monoclinic CoRu5Sn6 (C2/m)
functional: PBEsol
lattice parameter along the a axis: 10.87 Å
length of lattice vector b: 8.630 Å
unit-cell edge length c: 5.443 Å
crystal density: 9.341 g/cm³
mean nearest-neighbour distance: 2.657 Å
angle between the a and c axes of the conventional cell: 117.3 deg

B-Ta2O5, +2% biaxial strain in the (100) plane
functional: HSE06
lattice parameter along the a axis: 12.69 Å
length of lattice vector b: 4.971 Å
unit-cell edge length c: 5.650 Å
crystal density: 8.467 g/cm³
mean nearest-neighbour distance: 1.886 Å
distance from oxygen to the closest atom in its first coordination shell: 1.826 Å
experimental value: Ta2O5 (C2/c): a = 12.785, b = 4.854, c = 5.528 Å (X-ray powder diffraction, on the paper's own axes); unstrained Ta2O5 (orthorhombic): density = 8.02 g/cm³ (theoretical density)

RbGeO (I4/mmm)
functional: r²SCAN
lattice parameter along the a axis: 4.064 Å
unit-cell edge length c: 19.27 Å
crystal density: 3.633 g/cm³
mean nearest-neighbour distance: 2.141 Å

tetragonal DyPtSb (I-4m2)
functional: PBEsol
lattice parameter along the a axis: 4.620 Å
unit-cell edge length c: 6.558 Å
crystal density: 11.37 g/cm³
mean nearest-neighbour distance: 2.833 Å
distance from dysprosium to the closest atom in its first coordination shell: 2.833 Å
distance from Dy to its farthest first-shell neighbor: 2.833 Å

tetragonal Ir3Si (I4/mcm), -3% biaxial strain in the (110) plane
functional: r²SCAN
lattice parameter along the a axis: 5.253 Å
unit-cell edge length c: 7.754 Å
crystal density: 18.81 g/cm³
mean nearest-neighbour distance: 2.440 Å
distance from iridium to the closest atom in its first coordination shell: 2.375 Å
distance from Ir to its farthest first-shell neighbor: 3.102 Å
experimental value: unstrained Ir3Si (I4/mcm): density = 18.511 g/cm³ (X-ray); unstrained Ir3Si (SeTl type, I4/mcm): a = 5.222, c = 7.934 Å

CsCl-type LuZn
functional: r²SCAN
lattice parameter along the a axis: 3.467 Å
crystal density: 9.579 g/cm³
mean nearest-neighbour distance: 3.002 Å
distance from zinc to the closest atom in its first coordination shell: 3.002 Å
distance from Zn to its farthest first-shell neighbor: 3.002 Å
experimental value: a = 3.491 Å (CsCl type, 298 K)

TaNbNi2Si2 (Pmn21), at 8 GPa
functional: r²SCAN
lattice parameter along the a axis: 3.632 Å
length of lattice vector b: 6.128 Å
unit-cell edge length c: 6.951 Å
crystal density: 9.606 g/cm³
mean nearest-neighbour distance: 2.371 Å
distance from silicon to the closest atom in its first coordination shell: 2.254 Å

orthorhombic TiV2W (Immm), -3% biaxial strain in the (100) plane
functional: r²SCAN
lattice parameter along the a axis: 3.194 Å
length of lattice vector b: 4.294 Å
unit-cell edge length c: 8.373 Å
crystal density: 9.648 g/cm³
mean nearest-neighbour distance: 2.591 Å
distance from titanium to the closest atom in its first coordination shell: 2.676 Å

TaTcIrAl (P42/mmc)
functional: r²SCAN
lattice parameter along the a axis: 4.355 Å
unit-cell edge length c: 6.277 Å
crystal density: 13.90 g/cm³
mean nearest-neighbour distance: 2.684 Å

trigonal SnGe4Si (P3m1)
functional: r²SCAN
lattice parameter along the a axis: 4.087 Å
unit-cell edge length c: 10.05 Å
crystal density: 4.994 g/cm³
mean nearest-neighbour distance: 2.462 Å

Sn4Se3SC4N4F4 (Pm)
functional: r²SCAN+rVV10
lattice parameter along the a axis: 7.684 Å
length of lattice vector b: 4.302 Å
unit-cell edge length c: 12.18 Å
crystal density: 3.810 g/cm³
mean nearest-neighbour distance: 1.708 Å
angle between the a and c axes of the conventional cell: 90.22 deg

alpha-Mg2V2O7
functional: HSE06
lattice parameter along the a axis: 6.612 Å
length of lattice vector b: 8.390 Å
unit-cell edge length c: 9.472 Å
crystal density: 3.379 g/cm³
mean nearest-neighbour distance: 1.749 Å
angle between the a and c axes of the conventional cell: 101.0 deg
experimental value: a = 6.605, b = 8.414, c = 9.483 Å (alpha, monoclinic, powder XRD, on the paper's own axes); Mg2V2O7 (triclinic, P-1): density = 3.1 g/cm³ (observed density)

tetragonal Ta5Ga3 (I4/mcm)
functional: r²SCAN
lattice parameter along the a axis: 10.21 Å
unit-cell edge length c: 5.096 Å
crystal density: 13.92 g/cm³
mean nearest-neighbour distance: 2.667 Å
distance from gallium to the closest atom in its first coordination shell: 2.548 Å
distance from Ga to its farthest first-shell neighbor: 2.944 Å
experimental value: a = 10.22, c = 5.112 Å (single crystal, 293 K, single-crystal X-ray diffraction)

rhombohedral TlCu2InCl6 (R-3)
functional: HSE06
lattice parameter along the a axis: 6.738 Å
unit-cell edge length c: 21.77 Å
crystal density: 3.835 g/cm³
mean nearest-neighbour distance: 2.387 Å
distance from chlorine to the closest atom in its first coordination shell: 2.259 Å
distance from Cl to its farthest first-shell neighbor: 2.259 Å

TiMoN2 (P4/mmm)
functional: PBEsol
lattice parameter along the a axis: 3.001 Å
unit-cell edge length c: 4.263 Å
crystal density: 7.431 g/cm³
mean nearest-neighbour distance: 2.122 Å

orthorhombic Ta3W2Mo (Cmmm)
functional: PBEsol
lattice parameter along the a axis: 4.542 Å
length of lattice vector b: 13.57 Å
unit-cell edge length c: 6.410 Å
crystal density: 16.92 g/cm³
mean nearest-neighbour distance: 2.769 Å